First-principles data

potassium niobium oxide (KNbO₃) [No. 221], in the unit cell of AgNbO₃
functional: PET-OMat-S (machine-learned potential)
remark: without LO-TO splitting
top zone-centre optical mode: 487 cm⁻¹
expt.: unstrained KNbO3 (cubic, Pm-3m): highest zone-centre phonon 815 cm⁻¹ (1180 K, LO3 mode, IR reflectance)

4H-silicon carbide, under biaxial strain of -1% in the (0001) plane
functional: DFT-PBE
remark: without LO-TO splitting
top zone-centre optical mode: 904 cm⁻¹
expt.: unstrained SiC (3-layer polytype, F-43m): highest zone-centre phonon 795 cm⁻¹ (Raman)

Ru₂Sr₃O₅Br₂ [No. 139]
functional: MACE-MPA-0 (machine-learned potential)
remark: without LO-TO splitting
top zone-centre optical mode: 496 cm⁻¹

AlScN₂ [No. 123]
functional: DFT (LDA)
remark: without LO-TO splitting
top zone-centre optical mode: 647 cm⁻¹

ZnCd₂SeTe₂ [No. 156], under biaxial strain of +1.5% in the (0001) plane
functional: Stillinger-Weber (force field)
remark: without LO-TO splitting
top zone-centre optical mode: 265 cm⁻¹

GaInTe₂ [No. 123]
functional: DFT-PBE
remark: without LO-TO splitting
top zone-centre optical mode: 115 cm⁻¹

B₂NP [No. 160], under biaxial strain of -2% in the (0001) plane
functional: PET-MAD-S 1.6 (machine-learned potential)
remark: without LO-TO splitting
top zone-centre optical mode: 1016 cm⁻¹

Al₃PN₄ [No. 156]
functional: PET-MAD-S 1.6 (machine-learned potential)
remark: without LO-TO splitting
top zone-centre optical mode: 804 cm⁻¹

Al₃Ga₂P₅ [No. 5]
functional: DFT-PBEsol
remark: without LO-TO splitting
top zone-centre optical mode: 439 cm⁻¹

Sn₂Ge₃SiN₈ [No. 6]
functional: PET-MAD-S 1.6 (machine-learned potential)
remark: without LO-TO splitting
top zone-centre optical mode: 923 cm⁻¹

Pb2SnTiO6 [P4/mmm]
functional: DFT-PBEsol
remark: without LO-TO splitting
top zone-centre optical mode: 745 cm⁻¹

Al₂YLaO₆ [No. 123]
functional: SevenNet-l3i5 (machine-learned potential)
remark: without LO-TO splitting
top zone-centre optical mode: 746 cm⁻¹

hexagonal lanthanum oxysulfide [No. 164], [11-20], [1-100] shear strain component = +4.5%
functional: DFT-PBE
remark: without LO-TO splitting
top zone-centre optical mode: 394 cm⁻¹

rh-indium(III) oxide
functional: DFT-r2SCAN
remark: without LO-TO splitting
top zone-centre optical mode: 611 cm⁻¹
expt.: highest zone-centre phonon 590 cm⁻¹ (the highest Raman-active mode, of Eg symmetry, at room temperature, by Raman scattering, on a powder)

B2 cesium bromide
functional: LAK
remark: without LO-TO splitting
top zone-centre optical mode: 73 cm⁻¹
expt.: highest zone-centre phonon 76.39 cm⁻¹ (measured phonon dispersion)

PdNiZn2 [Pmmm], +2.4% shear strain between [100] and [001]
functional: PET-OMat-S (machine-learned potential)
remark: without LO-TO splitting
top zone-centre optical mode: 222 cm⁻¹

SnSr₃Se [No. 156]
functional: MACE-MPA-0 (machine-learned potential)
remark: without LO-TO splitting
top zone-centre optical mode: 160 cm⁻¹

antiperovskite Sr₃NBi
functional: DFT-r2SCAN
remark: without LO-TO splitting
top zone-centre optical mode: 240 cm⁻¹

As₂GaAl₂N₅ [No. 160]
functional: PET-OMAD-S (machine-learned potential)
remark: without LO-TO splitting
top zone-centre optical mode: 771 cm⁻¹

PbSi3C4 [P3m1]
functional: GFN1-xTB (tight binding)
remark: without LO-TO splitting
top zone-centre optical mode: 858 cm⁻¹

TiZn₂GeO₆ [No. 146]
functional: MACE-MPA-0 (machine-learned potential)
remark: without LO-TO splitting
top zone-centre optical mode: 717 cm⁻¹

CdTiO3 [R-3], on the lattice of MgTiO3
functional: DFT-PBE
remark: without LO-TO splitting
top zone-centre optical mode: 769 cm⁻¹
expt.: unstrained CdTiO3 (R-3): highest zone-centre phonon 694 cm⁻¹ (powder, Raman spectroscopy)

ZnSiN2 [P-6m2]
functional: DFT (LDA)
remark: without LO-TO splitting
top zone-centre optical mode: 754 cm⁻¹

AlInO₃ [No. 194], -1% [0001] uniaxial strain
functional: PET-OMat-S (machine-learned potential)
remark: without LO-TO splitting
top zone-centre optical mode: 764 cm⁻¹